{"formula": "Pb2HfSnO6", "sg": "I4mm", "xc": "DFT (r2SCAN)", "volume [Å³ per atom]": 14}
{"formula": "SnSi4C5", "sg": "P3m1", "xc": "DFT-PBEsol", "volume [Å³ per atom]": 11}
{"formula": "Mg5 Pb1 Se1 Te5", "sg": "P3m1, #156", "xc": "DFT-PBE", "volume [Å³ per atom]": 35}
{"formula": "cubic SRO", "sg": "Pm-3m, #221", "case": "P = 5 GPa", "xc": "DFT-PBE", "volume [Å³ per atom]": 12, "observed": "SrRuO3 (Pnma) at ambient pressure: volume = 12.08 Å³/atom (diffraction)"}
{"formula": "ordered ZrS1.8Se0.2", "sg": "P3m1, #156", "xc": "MACE-MPA-0+D3(BJ) (machine-learned potential)", "volume [Å³ per atom]": 22}
{"formula": "Au1 Fe1 Nd1 Si3", "sg": "P-6m2, #187", "xc": "PET-OMat-S (machine-learned potential)", "volume [Å³ per atom]": 17}
{"formula": "Cu2 Ni1 Sn1", "sg": "Cmcm, #63", "case": "(001)-plane biaxial strain: -0.5%", "xc": "DFT (LDA)", "volume [Å³ per atom]": 13, "observed": "unstrained Cu2 Ni1 Sn1 (Fm-3m): volume = 13.26 Å³/atom (diffraction)"}
{"formula": "Mo2 N4 W1 Zr1", "sg": "P-3m1, #164", "case": "(0001)-plane biaxial strain: -2.4%", "xc": "PET-OMat-S (machine-learned potential)", "volume [Å³ per atom]": 10}
{"formula": "cubic indium germanate", "case": "(001)-plane biaxial strain: +2.4%", "xc": "CHGNet 0.3.0 (machine-learned potential)", "volume [Å³ per atom]": 11, "observed": "unstrained In2Ge2O7 (C2/m): volume = 12.54 Å³/atom (diffraction)"}
{"formula": "Pb1 V3", "sg": "P63/mmc, #194", "case": "(0001)-plane biaxial strain: -0.5%", "xc": "DFT (r2SCAN)", "volume [Å³ per atom]": 16, "observed": "unstrained Pb1 V3 (Pm-3n): volume = 15.04 Å³/atom (diffraction)"}
{"formula": "4H-silicon carbide", "case": "(0001)-plane biaxial strain: +2.4%", "xc": "non-SCC DFTB (tight binding)", "volume [Å³ per atom]": 11, "observed": "unstrained SiC (R3m): volume = 10.33 Å³/atom (diffraction)"}
{"formula": "Cr1 N2 Nb1", "sg": "P3m1, #156", "xc": "DFT-PBE", "volume [Å³ per atom]": 12}
{"formula": "LaGeSn", "sg": "I-4m2", "xc": "DFT-PBE", "volume [Å³ per atom]": 28}
{"formula": "C4 Ti2 W1 Zr1", "sg": "R-3m, #166", "case": "(0001)-plane biaxial strain: +1.5%", "xc": "MACE-MPA-0 (machine-learned potential)", "volume [Å³ per atom]": 11}
{"formula": "γ-germanium telluride", "xc": "DFT-PBEsol", "remark": "doubtful", "volume [Å³ per atom]": 26, "observed": "GeTe (Fm-3m): volume = 27.16 Å³/atom (diffraction)"}
{"formula": "Hf2 K1 O6 Sc1", "sg": "P4/mmm, #123", "xc": "SevenNet-l3i5 (machine-learned potential)", "volume [Å³ per atom]": 13}
{"formula": "Ge3 Hf3 N16 Si6", "sg": "P1, #1", "xc": "DFT (r2SCAN)", "volume [Å³ per atom]": 12}
{"formula": "Mg2CdGe3O6", "sg": "Cm", "xc": "MACE-MPA-0 (machine-learned potential)", "volume [Å³ per atom]": 16}
{"formula": "ordered SrZr0.5Ti0.5O3", "sg": "P4mm, #99", "xc": "rigid-ion Morse (force field)", "remark": "doubtful", "volume [Å³ per atom]": 13}
{"formula": "L12 PdCu3", "sg": "Pm-3m", "xc": "DFT-PBEsol", "volume [Å³ per atom]": 12, "observed": "volume = 12.56 Å³/atom (diffraction)"}
{"formula": "Co1 Mo1", "sg": "R-3m, #166", "case": "(0001)-plane biaxial strain: -0.75%", "xc": "DFT-PBE", "volume [Å³ per atom]": 13}
{"formula": "C1 Ge1 Si3", "sg": "R3m, #160", "case": "(0001)-plane biaxial strain: +2.4%", "xc": "MACE-MPA-0 (machine-learned potential)", "volume [Å³ per atom]": 17}
{"formula": "Ti6GaAs", "sg": "P-6m2", "case": "+1% biaxial strain in the (0001) plane", "xc": "DFT-PBEsol", "volume [Å³ per atom]": 16}
{"formula": "Ag1 Pd1 Sn1", "sg": "I4/mmm, #139", "xc": "DFT (r2SCAN)", "volume [Å³ per atom]": 19}